rev-vdW-DF2 gives L12 Fe3Ge a density of states within about 0.4 eV of the Fermi level of 0.942 states/eV per atom, a spin polarisation near the Fermi level of -53.37 % and a largest spin moment on one atom of 2.093 μB. In experiments on it, the ordered moment is 2.2 μB (for Fe, magnetization and Mossbauer spectroscopy).
r²SCAN+D3(BJ) predicts that a nanosheet of GeTe3Ti (R-3, rhombohedral) (number of layers: 1) (remark: doubtful) has a spin polarisation near the Fermi level of 92.80 %.
DD-RSH-CAM predicts that a substitutional tellurium impurity at the astatine site in AtCaHO (C2/m, monoclinic) (1 in every 8 substituted) has a calculated widest gap near the Fermi level of 3.232 eV and a calculated gap between filled and empty levels of 0.000 eV.
r²SCAN+SOC gives AgIn4Y5 (P4/mmm, tetragonal) a volume of 25.9 Å³ per atom.
GGA-PBEsol gives AuPSr(11-20) (P63/mmc, hexagonal) (8.6 Å thick film) a surface energy of 0.91 J/m².
SevenNet-0 (machine-learned potential) gives a neutral selenium self-interstitial in Cd4Mg2S3Se3 (P3m1, trigonal) (36 atoms per supercell, pure elements as reference) a defect formation energy of 1.42 eV.
HSE06 predicts that Ag3BiCsRb2Sb (R3m, rhombohedral) has a bulk modulus of 16 GPa.
LDA gives a sheet of Ge2SeTe (Pmc21) (2 layers) (remark: doubtful: the cells may differ in a second way, such as a distortion that only some of them made, so their differences needn't come from the stated change) an ionization potential of 4.58 eV.
GAM predicts that Nb substituting for Sc in ScRhIn5 (P4/mmm) (1 in 4) has a density of states within about 0.4 eV of the Fermi level of 0.404 states/eV per atom.
MACE-MPA-0 (machine-learned potential) predicts that neutral antisite palladium on the iron sublattice in FePd3 (I4/mmm, tetragonal) (Fe-rich environment, 32 atoms per supercell) has a defect formation energy of 0.41 eV.
WC gives Au2CuSc3 (P-3m1, trigonal) a density of states within about 0.4 eV of the Fermi level of 0.846 states/eV per atom.
HISS predicts that the (110) surface of GdRhSi (Pnma) (3.7 Å film) (remark: doubtful: it includes the strain energy of another functional's geometry) has a surface energy of 1.70 J/m².
GGA-PBEsol predicts that Ge substituting for Se (site 1 of 3) in Ag3PSe4 (Pmn21) (1 in 16) has a substitution energy of 1.04 eV.
r²SCAN gives Al6Hf3ScZn2 (R3m, rhombohedral) a volume of 16.9 Å³ per atom.
r²SCAN gives B2 CaHg(110) (7.9 Å thick film) a work function of 3.15 eV.
GGA-PBEsol predicts that Au2InSb (Pmmn, orthorhombic) has a density of states within about 0.2 eV of the Fermi level of 0.321 states/eV per atom.
GGA-PBEsol gives a neutral missing nitrogen atom (site 6 of 6) in CHf6N6Zr (R3m, rhombohedral) (42 atoms per supercell, pure elements as reference) a defect formation energy of 3.34 eV.
r²SCAN predicts that a substitutional fluorine impurity at the sulfur site (site 1 of 3) in MoS3SeTa (Cm, monoclinic) (1 in every 18 substituted) (remark: doubtful: it includes the strain energy of another functional's geometry) has a substitution energy of -2.06 eV.
r²SCAN+SOC gives HfPd6Zn5(010) (Cmmm, orthorhombic) (6.0 Å thick film) a density of states within about 0.2 eV of the Fermi level of 0.584 states/eV per atom.
rev-vdW-DF2 predicts that InGe6Te8 (R-3) has an energy of formation of -0.04 eV per atom.
LDA gives CdS2Te3Zn4(11-20) (R3m, rhombohedral) (6.2 Å thick film) (remark: doubtful: it includes the strain energy of another functional's geometry) a surface energy of 0.42 J/m².
HSE06 gives Co2NiRb2S4(110) (Fmmm, orthorhombic) (4.9 Å thick film) a largest spin moment on one atom of 1.959 μB.
HSE06 predicts that AlCaPt(100) (Pnma, orthorhombic) (14.2 Å thick film) has a density of states within about 0.2 eV of the Fermi level of 0.473 states/eV per atom.
r²SCAN gives a neutral missing indium atom in ordered BaIn0.5Ga1.5 (Fmmm, orthorhombic) (24 atoms per supercell, pure elements as reference) a defect formation energy of 1.66 eV.
PBE0 gives a neutral hydrogen interstitial in AuKRbSb (Ama2, orthorhombic) (32 atoms per supercell) (remark: doubtful) a calculated widest gap near the Fermi level of 1.179 eV.
r²SCAN gives Ag2Pt (P2/m, monoclinic) a shortest distance between two atoms of 2.726 Å.
PET-OMAD-S (machine-learned potential) predicts that a substitutional lithium impurity at the magnesium site in AsMgPt5 (P4/mmm, tetragonal) (1 in every 4 substituted) has a substitution energy of 1.01 eV.
vdW-DF3-opt2 predicts that FeSc6Zn5(001) (Immm, orthorhombic) (20.6 Å thick film) has a work function of 4.00 eV.
r²SCAN gives a substitutional gold impurity at the magnesium site in F6MgTi (Fm-3m, cubic) (1 in every 8 substituted) a net spin moment of the cell of 1 μB and a largest spin moment on one atom of 0.661 μB.
r²SCAN gives a neutral missing iridium atom (site 3 of 3) in Ir3Rh (C2/m, monoclinic) (32 atoms per supercell) a mean outward shift of the defect site's first shell of neighbours of -0.019 Å and a largest shift of a host atom of 0.033 Å.
r²SCAN gives the (100) surface of CaScTiPt2 (I-4m2) (8.7 Å film) a surface energy of 1.39 J/m².
HSE06 gives Br2CsH (I4/mcm, tetragonal) a volume of 36.0 Å³ per atom.